Computed values

Task: estimate the r²SCAN+D3(BJ) result for the tin molybdenum sulfide Sn3MoS8 (space group P-6m2, no. 187).
Answer: ρ 4.591 g cm⁻³, mean distance to the closest neighbouring atom 2.551 angstrom, cell length a 3.474 angstrom, c 24.53 angstrom and avg. NN distance at the Sn site (6 neighbors) 2.572 angstrom

Q: What does DFT-r2SCAN give for SiGa (space group Pm-3m)?
A: The mean Fermi speed is 15.82 10⁵ m/s.

Task: estimate the DFT-r2SCAN result for Ga5AlAs5Sb (space group P3m1).
Answer: bulk modulus K 69 GPa

Task: estimate the SevenNet-0 (machine-learned potential) result for the barium lanthanum iron oxide BaLaFe2O6 (space group Fm-3m, no. 225).
Answer: volume per atom 13 Å^3/atom

Q: What does DFT-PBEsol give for W2MoCo intermetallic (space group Fm-3m, no. 225) (uniaxial strain ∥ [111]: +0.8%)?
A: The volume per atom is 14 Å^3/atom.

Q: What does DFT-r2SCAN give for the copper indium tin oxide CuInSnO4 (space group Pmc21, no. 26) (pressure: 10 GPa)?
A: The electronic density of states near the Fermi level (within about 0.4 eV) is 0.166 states/eV per atom.

Q: What does PBE+U give for the chromium manganese oxide Cr3Mn5O12 (space group R-3, no. 148)?
A: The net magnetization is 1.4 μB/atom.

Task: estimate the PET-OMat-S+D3(BJ) (machine-learned potential) result for indium sulfide (In2S3) (space group R-3m, no. 166) (biaxial ε_∥ = -1.5%, (0001) plane).
Answer: lowest zone-centre optic mode frequency (negative when imaginary) -60.60 cm^-1

Task: estimate the DFT-PBE result for the magnesium tin arsenide MgSnAs2 (space group R3m, no. 160) (uniaxial strain ∥ [0001]: +3%).
Answer: calculated band gap 0.0 eV

Q: What does DFT-PBEsol give for the potassium lithium manganese fluoride K2LiMnF6 (space group Fm-3m, no. 225)?
A: The ρ is 3.336 g cm⁻³, the mean distance to the closest neighbouring atom is 2.121 angstrom, the cell length a is 7.968 angstrom and the avg. NN distance at the Li site (6 neighbors) is 2.053 angstrom.

Q: What does rSCAN give for the iron cobalt nickel boride Fe5CoNi2B8 (space group Pm, no. 6)?
A: The electronic density of states near the Fermi level (within about 0.4 eV) is 0.467 states/eV per atom, the near-E_F spin polarization is -16.59 % and the maximum site-projected spin moment is 2.282 μ_B.

Experiment gives SiC (F-43m) a volume of 10.35 Å³/atom (diffraction).
Task: estimate the MS2 result for zincblende silicon carbide.
Answer: volume per atom 10 Å^3/atom